titanium monosilicide (Cmmm), +3% biaxial strain parallel to (001)
functional: r²SCAN
remark: without LO-TO splitting
top zone-centre optical mode: 357 cm^-1

B2 rubidium iodide
functional: RPBE
remark: without LO-TO splitting
top zone-centre optical mode: 37 cm^-1
experimental value: RbI (Fm-3m): highest zone-centre phonon = 76 cm⁻¹ (film, far-infrared transmission)

HfO₈Zr₃ (I4̄2m)
functional: PBEsol
remark: without LO-TO splitting
top zone-centre optical mode: 695 cm^-1

Li₂Mg (Fd3̄m), -1% biaxial strain parallel to (001)
functional: PBEsol
remark: without LO-TO splitting
top zone-centre optical mode: 502 cm^-1

Mg₄O₈SiTi (F4̄3m)
functional: MACE-MPA-0 (machine-learned potential)
remark: without LO-TO splitting
top zone-centre optical mode: 783 cm^-1

Cu₇InO₄ (C2/m)
functional: MACE-MPA-0 (machine-learned potential)
remark: without LO-TO splitting
top zone-centre optical mode: 627 cm^-1

CoFe (Pm-3m), +2% uniaxial strain along [111]
functional: PBEsol
remark: without LO-TO splitting
top zone-centre optical mode: 251 cm^-1

Ga4BiAs2Sb (Pmm2)
functional: PET-OMat-S (machine-learned potential)
remark: without LO-TO splitting
top zone-centre optical mode: 224 cm^-1

copper gallium oxide (P3m1)
functional: LDA
remark: without LO-TO splitting
top zone-centre optical mode: 600 cm^-1
experimental value: CuGaO2 (rhombohedral delafossite, R-3m): highest zone-centre phonon = 729 cm⁻¹ (Raman spectroscopy)

YF3 (Pm-3m), started as R32
functional: PBEsol
remark: without LO-TO splitting
top zone-centre optical mode: 426 cm^-1
experimental value: YF3 (Pnma): highest zone-centre phonon = 514 cm⁻¹ (295 K, polarized Raman)

Al₂AsSb (P4̄m2)
functional: PBE
remark: without LO-TO splitting
top zone-centre optical mode: 348 cm^-1

AlB₂GaN₄ (Amm2)
functional: PBEsol
remark: without LO-TO splitting
top zone-centre optical mode: 940 cm^-1